DFT results

orthorhombic LaMn2B6 (space group Immm) was studied in DFT (r2SCAN), where its elongation of the equilibrium shape equals 1.13, its flatness of the equilibrium shape equals 1.1, its mean surface energy of the equilibrium shape equals 2.085 J/m² and its formation energy of a 5 nm particle equals -0.360 eV per atom.
Within DFT (r2SCAN), H_i in tetragonal MnFeCo2 (space group P4/mmm) is found to have a binding energy of one added H atom of -0.05 eV, a volume that one added H atom takes up of 3.9 Å³ and a change of the cell's net moment with one H atom added of 0.69 μB.
Within DFT (r2SCAN), a (010)-oriented surface of orthorhombic CuGeAsTe (space group Pmn2_1) is found to have a work function of 4.52 eV.
Within DFT (r2SCAN), orthorhombic TbPt2CuGa2 (space group Cmmm) (remark: 4f moments left out) is found to have a net moment of 0.00 μB/atom.
Within r2SCANh, Zn3MoN4 (space group Pmn21) is found to have a theoretical band gap of 3.21 eV.
A vanadium atom occupying a Bi lattice site in guanajuatite (Bi2Se3) was studied in r2SCAN+rVV10, against HSE06's band edges, where its defect's donor level, below the conduction-band bottom equals 1.11 eV, its defect's acceptor level, above the valence-band top equals 0.97 eV, its defect's deepest level, from the nearer band edge equals 0.56 eV, its peak of the defect's emission equals 0.72 eV and its defect's classical barrier to capture equals 0.52 eV.
tetragonal AgZnGaS3 (space group I-42d) was studied in r2SCAN+rVV10, where its density equals 4.57 g/cm³, its energy above competing phases equals 17 meV/atom and its cohesive energy equals 3.57 eV/atom.
monoclinic Ni8Rh15VO32 (space group Cm) was studied in r2SCAN+U, where its bulk modulus equals 189 GPa.
The (11-23) surface of MnCo3Si4 (space group R3) (slab: large) was studied in DFT (r2SCAN), where its adsorption energy of S by r2SCAN equals -1.61 eV.
rhombohedral HgSn(BO3)2 (space group R-3) was studied in r2SCAN+rVV10, where its shear modulus equals 43 GPa and its Young's modulus equals 118 GPa.
rhombohedral LuGa15As12P4 (space group R3m) was studied in r2SCANh, where its net moment equals 0.00 μB/atom.
orthorhombic NbMnIr (space group Imma) was studied in DFT (r2SCAN), where its largest atomic moment equals 3.04 μB, its magnetisation equals 0.00 T, its size of the spin polarisation at Fermi level equals 0.00 % and its lead of parallel spins over the best other order equals -156 meV per magnetic atom.
H_i in monoclinic Nb2O3 (space group C2/c) was studied in DFT (r2SCAN), where its binding energy of one added H atom equals -0.73 eV, its volume that one added H atom takes up equals 2.4 Å³ and its change of the cell's net moment with one H atom added equals 0.00 μB.
monoclinic Ta2Mo2C3 (space group C2/m) was studied in DFT-PBEsol, where its energy of formation equals -0.44 eV/atom.
Within the study of a defect in HSE06 (in r2SCAN's lattice), Bi_Mg in trigonal MgCd7O8 (space group P3m1) is found to have a defect's deepest level by HSE06, from the nearer band edge of 0.39 eV.
tetragonal Zr2WSi2 (space group P4/mbm) was studied in DFT (r2SCAN), where its energy of formation equals -0.77 eV/atom.
Y4BiTe3 (space group I4/mmm) was studied in DFT-PBEsol, where its volume equals 28.6 Å³/atom.
A (100)-oriented surface of tetragonal ScNi2Si2 (space group I4/mmm) was studied in RPBE, where its adsorption energy of CO by RPBE equals -1.46 eV.
Sc4SiSe3 (space group I4/mmm) was studied in r2SCAN+rVV10, where its energy of formation equals -1.65 eV/atom.
α-KErW2O8 was studied in hybrid DFT (HSE06) (remark: 4f levels left out), where its theoretical band gap equals 5.06 eV.
rhombohedral YIn(BO3)2 (space group R-3) was studied in G0W0 from r2SCAN, where its theoretical band gap by G0W0 equals 6.83 eV.
Within DFT (r2SCAN), a (10-10)-oriented surface of hexagonal Tc3Pd (space group P6_3/mmc) is found to have a work function of 4.67 eV.
Within r2SCAN+rVV10, orthorhombic Ca5Tl2Bi6 (space group Pbam) is found to have a shear modulus of 20 GPa and a Young's modulus of 51 GPa.
Mn3(BO3)2 (space group Pnnm) was studied in r2SCAN+U (remark: the magnetic order is undecided), where its largest atomic moment equals 4.25 μB, its magnetisation equals 0.00 T and its lead of parallel spins over the best other order equals -21 meV per magnetic atom.
tetragonal BaAl2Si2 (space group I4/mmm) was studied in DFT (r2SCAN), where its volume equals 23.0 Å³/atom. Measurements on BaAl2Si2 (Pnma) find a volume of 23.12 Å³/atom (10 K, diffraction).
Within the study of adsorption in HSE06+D4 (starting from r2SCAN+rVV10's structures), a (100)-oriented surface of cubic In3AlSb4 (space group P-43m) is found to have an adsorption energy of O by HSE06+D4 of 0.24 eV.
trigonal ZrNb2Te6 (space group P-31m) was studied in rev-vdW-DF2, where its energy of formation equals -0.56 eV/atom.
alpha-GeTe (space group R3m) was studied in HSEsol, where its volume equals 26.5 Å³/atom. In experiments on GeTe (Fm-3m), the volume is 27.16 Å³/atom (diffraction).
Cl_i in tetragonal Co4Ni15Ge (space group P4/mmm) was studied in DFT (r2SCAN) (remark: with the framework broken), where its binding energy of one added Cl atom equals -4.39 eV.
Within DFT (r2SCAN), monoclinic Sr5Fe5O14 (space group C2/m) is found to have a theoretical band gap of 0.00 eV.
Within r2SCAN+rVV10, BaPdGe3 (space group I4mm) is found to have a net moment of 0.00 μB/atom.
Within r2SCAN+rVV10, a (11-20)-oriented surface of trigonal MgZnO2 (space group P3m1) is found to have a surface energy of 1.50 J/m2.